First-principles data

According to DFT-LDA, monoclinic Ga2HgS2Se2 in C2 (sheared by +4.5% between the [100] and [010] axes) has a calculated band gap of 1.1 eV.
According to DFT-LDA, orthorhombic Ag2InLaZn in Cmcm has a calculated band gap of 0.0 eV.
At the HSE level, tetragonal BaK2Sb2Sr in P-4m2 shows a calculated band gap of 1.7 eV.
According to HISS+SOC, trigonal Ga3In3P4Sb2 in P3m1 (remark: doubtful: so small a gap may close between the k-points) has a calculated band gap of 0.0 eV.
At the HISS level, trigonal BiF6HgLi in P3 shows a calculated band gap of 5.5 eV.
At the HSE level, tetragonal CoIrNb2 in P4/mmm shows a calculated band gap of 0.0 eV.
At the HSE level, RbLiCdO2 in C2/m (+3% biaxial strain in the (001) plane, other dimensions held) shows a calculated band gap of 2.5 eV.
At the HSE level, YGaF6 in Fm-3m shows a calculated band gap of 9.0 eV.
According to SCAN+rVV10, rhombohedral InSSeY in R3m has a calculated band gap of 1.3 eV.
At the r²SCAN+D3(BJ) level, chalcopyrite zinc germanium arsenide in I-42d (biaxially strained by +1.2% in the (110) plane) shows a calculated band gap of 0.6 eV. In the lab, unstrained ZnGeAs2 (chalcopyrite, I-42d) shows a band gap of 1.15 eV (at Γ).
At the HISS level, monoclinic Cl2PbSiSr2 in C2/c shows a calculated band gap of 0.0 eV.
According to optB88-vdW, tetragonal HfNi6Sb in P4/mmm has a calculated band gap of 0.0 eV.
At the HSE level, defect chalcopyrite zinc indium telluride (with the lattice vectors of CdIn2Te4) shows a calculated band gap of 1.6 eV. In the lab, unstrained ZnIn2Te4 (I-4) shows a band gap of 1.4 eV (indirect, photoconductivity).
At the GW (G0W0@PBEsol) level, half-Heusler niobium iron antimonide shows a calculated band gap of 0.4 eV. When it is measured, the band gap is 0.51 eV (at an unstated temperature, from high-temperature transport measurements).
At the r²SCAN+rVV10 level, hexagonal AlNSc3 in P6_3/mmc shows a calculated band gap of 0.0 eV.
At the HISS level, cubic cadmium sulfide in F-43m shows a calculated band gap of 2.6 eV. In experiments on CdS (F-43m), the band gap is 2.5 eV (cubic, direct).